DFT results

According to rVV10, tantalum disulfide [R-3m, #166] ([1-100] axis strained uniaxially by -2.4%) has a volume of 20.0 Å³ per atom. Experimentally, unstrained TaS2 (Fmm2) has a volume of 35.06 Å³/atom (diffraction).
At the DFT-r2SCAN level, Cs2RbIrO6 [Fm-3m] shows a volume of 19.4 Å³ per atom.
At the DFT-PBEsol level, ZnInAlSe3S [P1] shows a volume of 24.4 Å³ per atom.
According to DFT-PBEsol, Mg2Cd4S3Se3 [P3m1] (+2% biaxial strain in the (0001) plane) has a volume of 26.2 Å³ per atom.
According to DFT (LDA), Sn2PbSiO8 [C2/m] has a volume of 11.0 Å³ per atom.
According to DFT (LDA), HfTa2C3 [Immm] has a volume of 11.2 Å³ per atom.
At the HSE06+D3(BJ) level, Bi2Te2S [C2/m, #12] shows a volume of 29.5 Å³ per atom. Experiment gives Bi2Te2S (R-3m) a volume of 32.29 Å³/atom (diffraction).
At the SevenNet-l3i5 (machine-learned potential) level, SrAgO2 [P4/mmm, #123] ([001] axis strained uniaxially by -0.8%) shows a volume of 15.4 Å³ per atom.
According to DFT-r2SCAN, AuCrS2 [R-3m, #166] (-2% equibiaxial strain in (10-10)) has a volume of 18.9 Å³ per atom. When unstrained AuCrS2 (R3m) is measured, the volume is 18.78 Å³/atom (diffraction).
According to DFT-r2SCAN, lead diselenide [Pa-3, #205] has a volume of 31.5 Å³ per atom.
According to vdW-DF3-opt1, SrIrGe2 [R-3m, #166] has a volume of 20.7 Å³ per atom.
According to DFT-PBEsol, Fr2AgSbBr2Cl4 [I4/mmm, #139] has a volume of 31.4 Å³ per atom.
According to r2SCAN+SOC, Ga2Se2Te [I41md, #109] has a volume of 29.2 Å³ per atom. Experimentally, it has a volume of 28.26 Å³/atom (diffraction).
According to DFT-PBEsol, CdHg4Se5 [Imm2] has a volume of 28.7 Å³ per atom.
At the PET-OMat-S+D3(BJ) (machine-learned potential) level, silicon diselenide [P-3m1, #164] shows a volume of 21.4 Å³ per atom. Experimentally, SiSe2 (Ibam) has a volume of 28.28 Å³/atom (diffraction).
At the DFT-HSE06 level, In2AlGaTe3Se [Cm, #8] shows a volume of 31.3 Å³ per atom.
At the DFT (LDA) level, NaMgTlF4 [I4mm] shows a volume of 13.8 Å³ per atom.
At the DFT (LDA) level, HfZr2SiC4 [P3m1, #156] (+0.75% equibiaxial strain in (11-20)) shows a volume of 14.4 Å³ per atom.
According to DFT-HSE06, GaPV2O8 [C2/m, #12] has a volume of 10.9 Å³ per atom.
At the PBE0+SOC level, Ga5N2As3 [R3m] (at 6 GPa) shows a volume of 17.0 Å³ per atom.
According to DFT-PBEsol, NaAuF2 [P21/m, #11] has a volume of 13.8 Å³ per atom.
According to HISS, Na2MoO2Te2 [C2/c, #15] has a volume of 28.0 Å³ per atom.
At the DFT-PBEsol level, Ir4Ga3Al [P4/mmm] shows a volume of 13.7 Å³ per atom.
According to r2SCAN+SOC, Ni2PtAg3Bi6 [R-3, #148] (+1% equibiaxial strain in (0001)) has a volume of 23.5 Å³ per atom.
At the OFR2 level, MgZnTe2 [P-31m] shows a volume of 24.3 Å³ per atom.
At the DFT-r2SCAN level, Mg2YSi2 [P4/mmm, #123] shows a volume of 20.1 Å³ per atom.
According to DFT-r2SCAN, TlCoCl3 [P63/mmc] (-0.8% biaxial strain in the (10-10) plane) has a volume of 24.3 Å³ per atom.
According to DFT-HSE06, Sc2NbPt6Ni3 [C2/m, #12] has a volume of 14.5 Å³ per atom.
According to BEEF-vdW, Pb3SnTe4 [Cmmm, #65] has a volume of 36.0 Å³ per atom.
According to DFT-r2SCAN, Si5CGe4 [I-4m2, #119] has a volume of 18.7 Å³ per atom.
At the DFT-r2SCAN level, Zn2ScAl3O8 [R-3m] shows a volume of 10.0 Å³ per atom.
According to vdW-DF-cx, Sr2RhGa [R3m] has a volume of 31.3 Å³ per atom.